Q: What does r²SCAN give for rhombohedral Sc₂In₂GaN₅ (R3m, no. 160)?
A: The lattice constant a is 3.204 Å, the lattice constant c is 38.94 Å, the density is 6.611 g/cm³ and the mean distance to the nearest neighbour is 2.244 Å.

Q: What does GGA-PBEsol give for Mo2Ag3Co3 (Amm2) (-3% uniaxial strain along [010])?
A: The lattice constant a is 4.328 Å, the lattice constant b is 5.184 Å, the lattice constant c is 9.904 Å, the density is 10.35 g/cm³, the mean distance to the nearest neighbour is 2.447 Å and the shortest distance from Mo to its first shell of neighbours is 2.274 Å.

Q: What does r2SCAN+rVV10 give for trigonal W₂Mo₂Se₃Te₅ (P3m1, no. 156) ((0001)-plane biaxial strain: -1.5%)?
A: The lattice constant a is 3.403 Å, the lattice constant c is 27.79 Å, the density is 8.547 g/cm³, the mean distance to the nearest neighbour is 2.625 Å, the shortest distance from W to its first shell of neighbours is 2.546 Å and the longest distance from W to its first shell of neighbours is 2.712 Å.

Q: What does r2SCAN+D3(BJ) give for triclinic C₇H₇ClO₄ (P-1, no. 2) (at a pressure of 0.5 GPa)?
A: The lattice constant a is 3.610 Å, the lattice constant b is 8.051 Å, the lattice constant c is 12.84 Å, the density is 1.732 g/cm³, the mean distance to the nearest neighbour is 1.147 Å and the shortest distance from H to its first shell of neighbours is 0.973 Å.
Measurements on C7H7ClO4 (P-1) find a = 3.729, b = 8.243, c = 13.056 Å (single crystal, 120 K, single-crystal diffraction, on the paper's own axes).

Task: estimate the PBE+U result for orthorhombic CdCoRhO₄ (Pnma, no. 62).
Answer: lattice constant a 9.081 Å, lattice constant b 2.993 Å and lattice constant c 10.73 Å

Q: What does GGA-PBEsol give for orthorhombic TaTiCo₆ (Pmm2, no. 25)?
A: The lattice constant a is 4.056 Å, the lattice constant b is 5.032 Å, the lattice constant c is 4.512 Å, the density is 10.50 g/cm³, the mean distance to the nearest neighbour is 2.451 Å and the shortest distance from Ti to its first shell of neighbours is 2.498 Å.

Q: What does rev-vdW-DF2 give for orthorhombic C₂N₂Se₂ (P2₁2₁2₁, no. 19)?
A: The lattice constant a is 4.857 Å, the lattice constant b is 6.431 Å, the lattice constant c is 15.56 Å, the density is 2.869 g/cm³ and the mean distance to the nearest neighbour is 1.399 Å.
In the lab, C2N2Se2 (P212121) shows a = 5.045, b = 6.46, c = 15.589 Å (125 K, diffraction, on the paper's own axes).

Q: What does r²SCAN give for trigonal K₂MgCoH₆ (P-3m1, no. 164) (at a pressure of 2.5 GPa)?
A: The lattice constant a is 5.553 Å, the lattice constant c is 4.734 Å, the density is 2.200 g/cm³, the mean distance to the nearest neighbour is 1.854 Å, the shortest distance from K to its first shell of neighbours is 2.665 Å and the longest distance from K to its first shell of neighbours is 2.791 Å.

Q: What does GGA-PBEsol give for rhombohedral GdTlS₂ (R-3m, no. 166)?
A: The lattice constant a is 4.006 Å, the lattice constant c is 22.05 Å, the density is 6.921 g/cm³ and the mean distance to the nearest neighbour is 2.859 Å.
In experiments on it, a = 4.048, c = 22.4 Å (diffraction).

Q: What does r²SCAN give for NiMoF6 (R-3) (remark: doubtful: two programs disagree under PBEsol)?
A: The lattice constant a is 5.006 Å.

Task: estimate the r2SCAN+D3(BJ) result for TaMo3Se6Te2 (Cm) (+1% uniaxial strain along [100]).
Answer: lattice constant a 27.38 Å, lattice constant b 3.394 Å, lattice constant c 5.882 Å, density 7.449 g/cm³, mean distance to the nearest neighbour 2.571 Å and shortest distance from Mo to its first shell of neighbours 2.531 Å

Task: estimate the r²SCAN result for sigma-phase Ta₂Al ((110)-plane biaxial strain: +1.2%).
Answer: lattice constant a 9.925 Å, lattice constant c 5.258 Å, density 12.47 g/cm³, mean distance to the nearest neighbour 2.671 Å, shortest distance from Ta to its first shell of neighbours 2.611 Å and longest distance from Ta to its first shell of neighbours 3.352 Å
In experiments on unstrained Ta2Al (Nb2Al type, P42/mnm), a = 9.828, c = 5.232 Å. In experiments on unstrained Ta2Al (P42/mnm), the density is 12.774 g/cm³ (X-ray).

Q: What does rVV10 give for triclinic C₁₇H₁₅NO₄ (P1, no. 1)?
A: The lattice constant a is 6.121 Å, the lattice constant b is 7.577 Å, the lattice constant c is 7.894 Å, the density is 1.444 g/cm³, the mean distance to the nearest neighbour is 1.131 Å and the shortest distance from C to its first shell of neighbours is 1.087 Å.
When it is measured, a = 6.472, b = 7.728, c = 7.996 Å (single crystal, 293.15 K, single-crystal X-ray diffraction, on the paper's own axes).

Q: What does r2SCAN+D3(BJ) give for triclinic Al₂SnSi₃O₁₁ (P1, no. 1)?
A: The lattice constant a is 5.233 Å, the lattice constant b is 5.261 Å, the lattice constant c is 9.404 Å, the density is 3.203 g/cm³ and the mean distance to the nearest neighbour is 1.663 Å.

Q: What does HSE06 give for monoclinic Pb₂Sn₂HgS₅ (Cm, no. 8)?
A: The lattice constant a is 7.358 Å, the lattice constant b is 4.206 Å, the lattice constant c is 16.80 Å, the density is 6.472 g/cm³, the mean distance to the nearest neighbour is 2.646 Å and the β of the conventional cell is 91.68 °.

Task: estimate the GGA-PBEsol result for hcp Co (P6₃/mmc, no. 194) (uniaxial strain ∥ [1-100]: -1.6%).
Answer: lattice constant a 2.427 Å, lattice constant c 3.971 Å, density 9.551 g/cm³, mean distance to the nearest neighbour 2.427 Å, shortest distance from Co to its first shell of neighbours 2.427 Å and longest distance from Co to its first shell of neighbours 2.470 Å
Experimentally, unstrained Co (hcp, P63/mmc) has a = 2.51 Å (298 K). Experimentally, unstrained Co (hexagonal, P63/mmc) has a density of 8.9 g/cm³ (298 K).